At the r2SCAN+rVV10 level, trigonal ReMoNb2Se8 [P3m1] (-2% biaxial strain in the (0001) plane) shows a density of states within about 0.4 eV of the Fermi energy of 0.532 states/eV per atom, a strain energy E_s of 11.82 meV per atom and an average in-plane stress (σ_xx + σ_yy)/2 (tensile > 0) of -4.279 GPa.
According to DFT (r2SCAN), Sc2GeO5 [C2/c] (+1% uniaxial strain along [010]) has a calculated energy gap of 4.91 eV.
At the DFT (PBEsol) level, orthorhombic As4N6O [Pnnm] (on the lattice of P4N6O) shows a hole effective mass m_h* harmonically averaged over directions of 1.746 m_0.
At the rev-vdW-DF2 level, HfTiS2Se2 [P-3m1] shows a frequency of the lowest Γ-point optical mode (negative values denote imaginary frequencies) of 33.13 cm^-1.
At the M06-2X level, monoclinic B4SbAsP2 [Pm] (+1.5% shear strain between [010] and [001]) shows a calculated lowest direct bandgap of 3.468 eV.
Measurements on MgK2H4 (I4/mmm) find a volume of 15.82 Å³/atom (diffraction). According to DFT (PBEsol), tetragonal MgK2H4 [I4/mmm] has a mean atomic volume of 15.3 Å3/atom.
According to HSE06@PBE, Sn2Ge2SeTe3 [Cm] has a calculated energy gap of 0.67 eV.
At the r2SCAN+rVV10 level, orthorhombic SnHf2GeO8 [Cmmm] shows a hole effective mass m_h* harmonically averaged over directions of 1.722 m_0.
At the hybrid DFT (HSE06) level, monoclinic Au2Li2SeS [C2/m] (+1% biaxial strain in the (010) plane, other dimensions held) shows a calculated lowest direct bandgap of 2.518 eV, a strain energy E_s of 0.632 meV per atom and an average in-plane stress (σ_xx + σ_yy)/2 (tensile > 0) of 0.547 GPa.
According to hybrid DFT (HSE06), rhombohedral Pb3CdSe2Te2 [R3m] (on the lattice of MgPb3Se2Te2) has a mean distance to the closest neighbouring atom of 3.042 Å and an average distance from the Cd site to its 6 nearest neighbors of 2.973 Å.
At the r2SCAN+D3(BJ) level, C4N5Se3 [P-1] (+1% biaxial strain in the (001) plane) shows a strain energy E_s of 0.427 meV per atom and an average in-plane stress (σ_xx + σ_yy)/2 (tensile > 0) of 0.437 GPa.
When CoCu2Sr2O2S2 (I4/mmm) is measured, the ordered moment is 3.81 μB (for Co, powder neutron diffraction). According to MS0, tetragonal CoCu2Sr2O2S2 [I4/mmm] (remark: doubtful: the cells may be in different spin or electronic states, so their differences needn't come from the stated change) has a density of states within about 0.2 eV of the Fermi energy of 0.222 states/eV per atom, a spin polarization near E_F of -57.66 % and a largest on-site spin moment of 1.748 Bohr magnetons.
At the r2SCAN+rVV10 level, trigonal TiZrSe2Te2 [P-3m1] shows a ΔH_f of -1.18 eV per atom.
According to LAK, SnGe2Pb2 [Imm2] has a density of states within about 0.2 eV of the Fermi energy of 0.164 states/eV per atom.
According to DFT (LDA), cubic AlAgCoTa [F-43m] (on the lattice of TaRuAgAl) has a largest on-site spin moment of 0.000 Bohr magnetons.
Experiment gives SiO2 (quartz, P3121) a band gap of 9.0 eV (approximate). At the DD-r2SCANH level, moganite (SiO2) [C2/c] shows a calculated energy gap of 10.35 eV.
At the DFT (PBEsol) level, hexagonal MoCo3 [P6_3/mmc] (on the lattice of Co3Ni) shows a magnetic moment per atom of 0.09 μB/atom.
According to DFT (r2SCAN), trigonal Al2Mo4CN [P-31m] has a crystallographic density D_x of 7.409 g cm⁻³, a mean distance to the closest neighbouring atom of 2.291 Å, a lattice parameter a of 5.073 Å, a cell parameter along the c axis of 13.99 Å and an average distance from the Mo site to its 3 nearest neighbors of 2.131 Å.
According to DFT (r2SCAN), BaAlBr6 [Fm-3m] (at 1.5 GPa) has a mean atomic volume of 42.3 Å3/atom.
According to vdW-DF-cx, tetragonal CdLaCa [I4mm] has a frequency of the lowest Γ-point optical mode (negative values denote imaginary frequencies) of 96.10 cm^-1.
According to DFT (r2SCAN), trigonal ZnPt3Mn2 [P-3m1] (remark: not the ground state) has a calculated energy gap of 0.00 eV.
At the DFT (LDA) level, rhombohedral CB4Cl6O [R3m] (remark: doubtful) shows an electron band mass of 1.90 m_0.
Experiment gives unstrained GaSe (phase not stated) a refractive index of 2.94 (at 589 nm). At the r2SCAN+D3(BJ) level, beta-GaSe [P6_3/mmc] (-1% uniaxial strain along [0001]) shows an absorption edge at α = 10 μm⁻¹ of 3.127 eV, an optical reflectivity at a wavelength of 589 nm of 24.99 %, a refractive index at a wavelength of 589 nm of 2.998, an extinction coefficient at 589 nm of 0.049, a refractive index at a wavelength of 193 nm of 1.846 and an extinction coefficient at 193 nm of 2.028.
At the SG4 level, tetragonal ScYSe [P4/nmm] shows an elastic modulus C33 of 149.6 GPa, an elastic modulus C44 of 56.35 GPa, a VRH Poisson's ratio of 0.244, a polycrystalline longitudinal elastic wave velocity v_l of 5.102 km s⁻¹, a polycrystalline shear wave velocity of 2.967 km s⁻¹ and a Debye temperature from elastic constants of 354.9 K.
At the MS-PBEl level, trigonal In2SrBaP2 [P-3m1] shows a mean atomic volume of 30.0 Å3/atom.
According to DFT (PBEsol), hexagonal Ga2PbPt2 [P6_3/mmc] has a density of states within about 0.2 eV of the Fermi energy of 0.353 states/eV per atom.
At the TPSS level, tetragonal GaMnNi2 [I4/mmm] (at 15 GPa) shows a mean atomic volume of 11.0 Å3/atom.
At the hybrid DFT (HSE06) level, tetragonal Zn2Pt2Co2ZrHf [P-4m2] (on the lattice of HfZrCo2Ni2Zn2) shows a calculated energy gap of 0.00 eV.
According to r2SCAN+D3(BJ), trigonal SbS [P-3m1] (on the lattice of BiS) has a mean distance to the closest neighbouring atom of 2.772 Å and a mean first-shell distance at the Sb site of 2.830 Å.
In the lab, ZnGeP2 (I-42d) shows a formation enthalpy of -96.7 kJ/mol, or -0.251 eV/atom. At the DFT (r2SCAN) level, orthorhombic ZnGeP2 [Aem2] shows a ΔH_f of -0.25 eV per atom.
At the hybrid DFT (HSE06) level, hexagonal CuNiPdY3Si3 [P-6] (-1.2% biaxial strain in the (0001) plane) shows a calculated energy gap of 0.00 eV.
At the DFT (PBEsol) level, hexagonal Al2Au3Sr [P6/mmm] shows a frequency of the lowest Γ-point optical mode (negative values denote imaginary frequencies) of 35.98 cm^-1.